DFT results

Experimentally, PrFeO3 (Pnma) has a smallest direct gap of 2.08 eV (powder, diffuse reflectance).
Q: What does r²SCAN give for tetragonal PrFeO3 (I4/mmm) (remark: 4f levels left out)?
A: The theoretical smallest direct gap is 1.79 eV.

Q: What does HSE06 give for rhombohedral rubidium hexafluorotantalate (RbTaF6) (R-3)?
A: The theoretical smallest direct gap is 8.67 eV.

Q: What does HSE06 give for Rb3SeBr (R-3m)?
A: The theoretical smallest direct gap is 2.99 eV.

Q: What does r²SCAN give for trigonal boron trioxide (B2O3) (P3_2)?
A: The theoretical smallest direct gap is 9.26 eV.

Task: estimate the HSE06 result for monoclinic NaSr2LaTe4 (P2/m).
Answer: theoretical smallest direct gap 1.69 eV

Task: estimate the r²SCAN result for orthorhombic CaMn2Cu3P3 (Amm2).
Answer: theoretical smallest direct gap 0.34 eV

Q: What does HSE06 give for monoclinic Cs2BiInF6 (C2/m)?
A: The theoretical smallest direct gap is 1.99 eV.

Task: estimate the HSE06 result for tetragonal BaAc2O4 (I-42d).
Answer: theoretical smallest direct gap 5.05 eV and density ρ 8.89 g/cm³

Task: estimate the r2SCANh result for Zn2GaPN4 (I-4).
Answer: theoretical smallest direct gap 4.25 eV and density ρ 5.66 g/cm³

In the lab, Li2HgGeSe4 (orthorhombic, Pmn21) shows a band gap of 2.27 eV.
Task: estimate the r²SCAN result for Li2HgGeSe4 (Pc).
Answer: theoretical smallest direct gap 1.92 eV

Task: estimate the HSE06+D3 result for 2H-AuAlO2 (P63/mmc).
Answer: theoretical smallest direct gap 2.50 eV, density ρ 9.83 g/cm³ and decomposition energy (negative if stable) 69 meV atom⁻¹

Task: estimate the r2SCAN+U result for triclinic AgTiF6 (P-1).
Answer: theoretical smallest direct gap 1.08 eV

Task: estimate the r2SCAN+rVV10 result for trigonal CsAg3O2 (P-3m1).
Answer: theoretical smallest direct gap 1.84 eV

Task: estimate the HSE06 result for SrYbHf2O6 (Pmc21).
Answer: theoretical smallest direct gap 2.22 eV

Task: estimate the r2SCAN+U result for MnNbSbO6 (Cmmm).
Answer: theoretical smallest direct gap 1.82 eV

Q: What does HSE06 give for trigonal Rb2ScReO6 (P-31c)?
A: The theoretical smallest direct gap is 3.75 eV.

Task: estimate the HSE06 result for Rb6(O2)Br4 (R-3c).
Answer: theoretical smallest direct gap 2.33 eV

Task: estimate the r²SCAN result for monoclinic KCl7 (P2_1/m).
Answer: theoretical smallest direct gap 2.60 eV

Task: estimate the HSE06 result for orthorhombic Cs2Zn3S4 (Ibam).
Answer: theoretical smallest direct gap 4.09 eV

Q: What does r²SCAN give for Ra9Pr4W11O48 (P-4) (remark: 4f levels left out)?
A: The theoretical smallest direct gap is 3.71 eV.

Task: estimate the r2SCAN+U result for monoclinic Sr2CoTcO6 (C2/m).
Answer: theoretical smallest direct gap 0.28 eV

Task: estimate the HSE06 result for rhombohedral FeScF6 (R-3).
Answer: theoretical smallest direct gap 5.61 eV

Task: estimate the PBEsol result for Li4SnO4 (C2/m).
Answer: theoretical smallest direct gap 2.81 eV

Experiment gives K2GeF6 (P-3m1) a density of 3.32 g/cm³.
Q: What does HSE06 give for trigonal potassium fluorogermanate?
A: The theoretical smallest direct gap is 8.65 eV, the density ρ is 3.32 g/cm³ and the decomposition energy (negative if stable) is -57 meV atom⁻¹.

Task: estimate the HSE06 result for monoclinic NaY(PO4)F (C2/m).
Answer: theoretical smallest direct gap 7.59 eV

Task: estimate the HSE06 result for hexagonal LiCaBi (P-62m).
Answer: theoretical smallest direct gap 1.19 eV

Task: estimate the HSEsol result for hexagonal KCaP (P6_3/mmc).
Answer: theoretical smallest direct gap 2.03 eV and density ρ 2.48 g/cm³

Q: What does r2SCAN+U give for orthorhombic cobalt oxide hydroxide (CoO(OH)) (Pmn2_1)?
A: The theoretical smallest direct gap is 2.45 eV.

Measurements on LiBO2 (P21/c) find an optical gap of 7.56 eV (vacuum-UV transmission cutoff).
Q: What does HSE06 give for orthorhombic lithium metaborate (LiBO2) (Pna2_1)?
A: The theoretical smallest direct gap is 10.47 eV.

Task: estimate the r2SCANh result for monoclinic SrAcCuH6 (C2).
Answer: theoretical smallest direct gap 2.45 eV, density ρ 4.94 g/cm³ and decomposition energy (negative if stable) 112 meV atom⁻¹

Q: What does HSE06 give for orthorhombic copper chromate (CuCrO4) (Cmcm)?
A: The theoretical smallest direct gap is 3.12 eV.

Task: estimate the HSE06 result for LiLuW2O8 (I-4).
Answer: theoretical smallest direct gap 5.20 eV